DFT-r2SCAN gives MgCd3O4 (Cmc21) a formation energy from the elements of -1.6 eV/atom.
PBEsol+D3(BJ) predicts that Ag2GeS3 (Cmc2_1) (remark: doubtful: it includes the strain energy of another functional's geometry) has a formation energy from the elements of -0.3 eV/atom. When Ag2GeS3 (Cmc21) is measured, the formation enthalpy is -198 kJ/mol, or -0.342 eV/atom (298 K, EMF).
DFT (LDA) predicts that VCrP2Se8 (C2) (remark: doubtful: it includes the strain energy of another functional's geometry) has a formation energy from the elements of -0.2 eV/atom.
DFT-PBE predicts that Cs4BiNbBr4Cl8 (C2/m) has a formation energy from the elements of -1.6 eV/atom.
DFT-r2SCAN predicts that CaIn2 (P6_3/mmc) (remark: doubtful: it includes the strain energy of another functional's geometry) has a formation energy from the elements of -0.6 eV/atom.
PET-OMat-S (machine-learned potential) predicts that Ge2BiSbTe5 (Cm) has a formation energy from the elements of -0.1 eV/atom.
LAK predicts that scheelite-type PbMoO4 has a formation energy from the elements of -2.2 eV/atom. Measurements on it find a formation enthalpy of -1051.9 kJ/mol, or -1.817 eV/atom (wulfenite, 298.15 K).
MS2 predicts that InVO4 (Cmcm) (remark: doubtful: it includes the strain energy of another functional's geometry) has a formation energy from the elements of -2.0 eV/atom.
r2SCAN+SOC gives In2TeS2 (Cc) a formation energy from the elements of -0.6 eV/atom.
MACE-MPA-0 (machine-learned potential) gives rock-salt ScP (Fm-3m) a formation energy from the elements of -1.5 eV/atom. Experiment gives it a formation enthalpy of -343 kJ/mol (298 K, Knudsen effusion at 1767-2209 K).
revTPSS gives YIn3O6 (Pm) (remark: doubtful: it includes the strain energy of another functional's geometry) a formation energy from the elements of -2.0 eV/atom.
revTPSS gives Cs2Te3 (Cmc21) (remark: doubtful: it includes the strain energy of another functional's geometry) a formation energy from the elements of -0.8 eV/atom.
SevenNet-l3i5+D3(BJ) (machine-learned potential) predicts that B20 CoSi (P2_13) has a formation energy from the elements of -0.8 eV/atom. In experiments on it, the formation enthalpy is -0.52 eV/atom (FeSi type).
DFT-r2SCAN gives HfOs (Pm-3m) (remark: doubtful: it includes the strain energy of another functional's geometry) a formation energy from the elements of -0.8 eV/atom. In the lab, HfOs (Pm-3m) shows a formation enthalpy of -93.4 kJ/mol.
DFT-PBE gives Hf2TaTiSi8 (Pm) (remark: doubtful: it includes the strain energy of another functional's geometry) a formation energy from the elements of -0.5 eV/atom.
DFT (LDA) predicts that Ga3AsPN (P2_1) has a formation energy from the elements of -0.5 eV/atom.